DFT results

CaPdP (space group P6<sub>3</sub>/mmc) (+1% isotropic strain within the (10-10) plane) was studied in vdW-DF-C09, where its electronic density of states near the Fermi level (within about 0.2 eV) equals 0.609 states/eV per atom. Within DFT-LDA, Tl4SSe (space group C2/m) (-0.8% biaxial strain in the (010) plane) is found to have an electronic density of states near the Fermi level (within about 0.2 eV) of 0.101 states/eV per atom. Within DFT-LDA, Y<sub>2</sub>Pt<sub>6</sub>Al (space group C2/m) (-1.5% isotropic strain within the (001) plane) is found to have an electronic density of states near the Fermi level (within about 0.2 eV) of 0.450 states/eV per atom. TaW<sub>2</sub>Pb (space group Ama2) was studied in N12, where its electronic density of states near the Fermi level (within about 0.2 eV) equals 0.495 states/eV per atom. TiTaRu<sub>2</sub>Ga<sub>4</sub> (space group P4mm) was studied in DFT (PBEsol), where its electronic density of states near the Fermi level (within about 0.2 eV) equals 0.683 states/eV per atom. RhFe<sub>7</sub> (space group Fm-3m) was studied in WC, where its electronic density of states near the Fermi level (within about 0.2 eV) equals 1.388 states/eV per atom, its spin polarisation near the Fermi level equals -40.94 % and its largest atomic spin magnetic moment equals 2.781 μB. Within DFT-LDA, CuPt<sub>2</sub>NiAl<sub>4</sub> (space group Cmmm) is found to have an electronic density of states near the Fermi level (within about 0.2 eV) of 0.298 states/eV per atom. Within BEEF-vdW, Fe<sub>2</sub>AuNi<sub>4</sub> (space group Imm2) is found to have an electronic density of states near the Fermi level (within about 0.2 eV) of 1.024 states/eV per atom, a spin polarisation near the Fermi level of -69.65 % and a largest atomic spin magnetic moment of 2.703 μB. Within hybrid DFT (HSE06), Pt3PdGe4 (space group Pm) is found to have an electronic density of states near the Fermi level (within about 0.2 eV) of 0.232 states/eV per atom. Cu2Se3 (space group R-3m) (on the lattice of Cu2Te3) was studied in HSE06+D3(BJ), where its electronic density of states near the Fermi level (within about 0.2 eV) equals 0.487 states/eV per atom. Within hybrid DFT (HSE06), RbCo<sub>2</sub>Se<sub>2</sub> (space group I4/mmm) is found to have an electronic density of states near the Fermi level (within about 0.2 eV) of 0.260 states/eV per atom, a spin polarisation near the Fermi level of -38.80 % and a largest atomic spin magnetic moment of 2.263 μB. Measurements on RbCo2Se2 (I4/mmm) find an ordered moment of 0.59 μB (single crystal, for Co, SQUID-VSM magnetisation). Within PBEsol+SOC, GdCoC<sub>2</sub> (space group Cc) is found to have an electronic density of states near the Fermi level (within about 0.2 eV) of 0.306 states/eV per atom, a largest atomic spin magnetic moment of 6.722 μB and a maximum absolute site-resolved orbital moment m<sub>orb</sub> of 0.038 μB. Within DFT (r2SCAN), WMo5N3 (space group P3m1) (+3% biaxial strain in the (0001) plane, other dimensions held) is found to have an electronic density of states near the Fermi level (within about 0.2 eV) of 0.586 states/eV per atom, a ΔE vs. the undeformed cell of 47.24 meV atom⁻¹ and an average in-plane stress (tensile positive) of 19.59 GPa. Within DFT (r2SCAN), Y3Tl (space group Pm-3m) is found to have an electronic density of states near the Fermi level (within about 0.2 eV) of 1.499 states/eV per atom, an average v<sub>F</sub> of 2.319 10⁵ m/s, an arithmetic mean of the Voigt and Reuss shear moduli of 23.47 GPa, a Young's modulus E in the Hill approximation of 60.74 GPa, a C11 of 74.95 GPa and a C12 of 36.15 GPa. NdIr<sub>2</sub>Cd (space group Pmma) was studied in PBEsol+SOC, where its electronic density of states near the Fermi level (within about 0.2 eV) equals 0.957 states/eV per atom. PdCr<sub>2</sub>Te<sub>4</sub> (space group C2/m) was studied in DFT (r2SCAN) (remark: not the ground state), where its electronic density of states near the Fermi level (within about 0.2 eV) equals 0.456 states/eV per atom, its spin polarisation near the Fermi level equals 2.63 % and its largest atomic spin magnetic moment equals 3.368 μB.